FeV$_2$InN (P4/mmm), keeping the FeCo$_2$InN lattice by r2SCAN -> v$_t$ (polycrystal) 3.688 km s⁻¹, Debye characteristic temperature from elastic data 546.2 K
RuCo$_7$ (Pmmm) by SevenNet-0 (machine-learned potential) -> Hill shear modulus 55.90 GPa, VRH Young's modulus 152.3 GPa, Poisson's ratio (Voigt–Reuss–Hill average) 0.362, polycrystalline P-wave velocity 5.204 km s⁻¹, v$_t$ (polycrystal) 2.417 km s⁻¹, Debye characteristic temperature from elastic data 362.9 K
TiRhCoZn (F$\bar{4}$3m) by PBEsol+DMFT -> largest long-lived d-shell local moment in the paramagnetic state 0.088 Bohr magnetons, largest unscreened (instantaneous) d-shell local moment 1.584 Bohr magnetons, m*/m$_{band}$ 1.252
As$_2$SO$_2$ (C2), +1.5% biaxial strain parallel to (001) by HSE06+D3 -> conduction-band effective mass 0.85 mₑ
Sc6Zn4CdSi (Cmmm) by PET-MAD-S 1.6 (machine-learned potential) -> atomic volume 18.9 Å³/atom
Ga$_4$NPAs$_2$ (P3m1) by MS-PBEl -> average DOS within approximately ±0.2 eV of the Fermi level 0.066 states/eV per atom
NbW3Se6Te2 (P-6m2), +0.8% uniaxial strain along [1-100] by rev-vdW-DF2 -> average DOS within approximately ±0.4 eV of the Fermi level 0.263 states/eV per atom, strain energy 0.431 meV per atom, longitudinal stress in uniaxial tension (+) or compression (−) 0.734 GPa
Co2NiSn (P4/mmm) by GAM -> polycrystalline P-wave velocity 4.706 km s⁻¹, v$_t$ (polycrystal) 2.387 km s⁻¹, Debye characteristic temperature from elastic data 336.6 K
BeZn3S3Se (Cm) by r2SCAN -> lowest optical phonon frequency at Γ (imaginary shown as negative) 67.37 cm-1
C$_4$H$_{20}$B$_4$Cl$_2$N$_2$O$_6$ (P$\bar{1}$), under 3 GPa pressure by optB86b-vdW -> calculated minimum direct energy gap 3.861 eV
MgBeSi$_2$As$_4$ (I$\bar{4}$), -3% equibiaxial strain in (001), other strain components zero by MACE-MPA-0 (machine-learned potential) -> strain energy 19.98 meV per atom, average in-plane normal stress (+ tensile, − compressive) -5.137 GPa
SeO$_2$ (P2$_1$2$_1$2$_1$), under 3 GPa pressure by HSE06+D3 -> calculated minimum direct energy gap 4.994 eV, hole effective mass m$_h$* harmonically averaged over directions 4.018 mₑ
LiH$_3$NBr (P2$_1$) by MACE-MPA-0+D3(BJ) (machine-learned potential) -> lowest optical phonon frequency at Γ (imaginary shown as negative) 47.31 cm-1
epsilon-InSe, ε_[11$\bar{2}$0] = +3.6%, uniaxial by HSE06+D3 -> calculated minimum direct energy gap 0.939 eV, strain energy 6.764 meV per atom, longitudinal stress in uniaxial tension (+) or compression (−) 1.969 GPa; vs measured: unstrained InSe (P-6m2): band gap 1.31 eV (4 K, near-band-edge photoluminescence peak)
Mn$_2$Fe$_4$CoNi$_5$ (Pmm2) by PBEsol -> average DOS within approximately ±0.4 eV of the Fermi level 1.150 states/eV per atom, electron spin polarization in an energy window around E$_F$ 10.96 %, largest local spin magnetic moment μ$_{spin}$ 2.532 Bohr magnetons
BaYAlO$_4$ (Imma) by SevenNet-0 (machine-learned potential) -> lowest optical phonon frequency at Γ (imaginary shown as negative) 58.48 cm-1